Calculated properties

crystal	symmetry	functional	calculated band-gap energy [eV]	experiment
LuScS2	P63/mmc	DFT-r2SCAN	0.0	-
tetragonal lithium metaborate	-	GW (G0W0 from r2SCAN)	10.8	LiBO2 (P21/c): optical gap 7.56 eV (vacuum-UV transmission cutoff)
NbOBr2	Cm	r2SCAN+rVV10	1.2	-
Li2MgSbH	R3m	DFT-r2SCAN	1.7	-
CsK2Sb	Fm-3m	DFT-HSE06	1.8	band gap 1.0 eV (cubic, p-type photocathode)
RbNaSn2P2	P-3m1	DFT-HSE06	1.0	-
Cr1 Nb1 P1	Pnma	DFT-r2SCAN	0.0	-
Cs1 I4	P2₁/c	DFT-HSE06	2.5	-
Ag3 K1 S2	Fd-3m	DFT-r2SCAN	1.8	-
Ac2 Ge1 Mg1 O6	Fm-3m	DFT-HSE06	5.5	-
tetragonal SrTiO3	I4/mcm	DFT-HSE06	3.4	band gap 3.22 eV (perovskite, single crystal, 8 K, photoluminescence)
K2 Lu1 Sb1 Se4	P2/m	DFT-HSE06	1.9	-